How well do first-principles methods describe C7H3N4I (P21)?

### Volume
| source | value | notes |
|---|---|---|
| rVV10 | 12.93 Å³/atom | calculated |
| r2SCAN+rVV10 | 12.88 Å³/atom | calculated |
| PET-OMAD-S+D3(BJ) (machine-learned potential) | 12.19 Å³/atom | calculated |
| r2SCAN+D3(BJ) | 13.08 Å³/atom | calculated |
| lab | 13.22 Å³/atom | 100 K, diffraction |